First-principles data

Calculations on F2O2S (P41212) with r2SCAN+D4 yield a magnetization M of 0.00 μB/atom.
Calculations on Li2PdTe (Fm-3m) with r2SCAN+rVV10 yield an atomic volume of 16.2 Å3/atom.
With r2SCAN+rVV10, we obtain for FeHO5Sc2 (P-3m1) an atomic volume of 10.6 Å3/atom.
Calculations on CoFe3Li4O8 (C2/m) with r2SCAN+U yield a theoretical energy band gap of 1.10 eV.
With r2SCAN, we obtain for KTaCl6 (P312) an atomic volume of 32.1 Å3/atom.
With r2SCAN, we obtain for Pt6Cu2B (Fm-3m) a magnetization M of 0.00 μB/atom.
Calculations on CeReSi (P4/nmm) with PBE yield an E_f of -0.41 eV/atom.
With r2SCAN, we obtain for Mg2Ni3Sn (P63/mmc) an atomic volume of 14.8 Å3/atom.
In the lab, Ga2HgSe4 (I-4) shows a band gap of 1.8 eV (powder, 295 K, diffuse reflectance). With HSE06, we obtain for defect chalcopyrite Ga2HgSe4 a theoretical energy band gap of 1.86 eV.
With r2SCAN, we obtain for B6Li3V2 (P-6m2) an atomic volume of 10.3 Å3/atom.
Calculations on PdSeO4 (C2/c) with HSE06 yield an E_f of -0.54 eV/atom.
With r2SCAN, we obtain for orthorhombic BW a magnetization M of 0.00 μB/atom.